Simulation summary

We ran HISS on TaCo$_{6}$Si$_{5}$ in Cmmm (under 6 GPa) and found that its density of states within about 0.4 eV of the Fermi level is 0.223 states/eV per atom. We ran DFT (r2SCAN) on Ir2In5 in C2/c and found that its volume is 20.7 Å³ per atom. We ran DFT (r2SCAN) on Ru6Ga5Sn in Cmmm and found that its energy of formation is -0.28 eV per atom. We ran DFT (PBEsol) on MoO$_{3}$ in P6/mmm and found that its energy of formation is -1.69 eV per atom. As measured, MoO3 (Pnma) has a formation enthalpy of -745.3 kJ/mol (298 K, Kubaschewski thermochemical tables).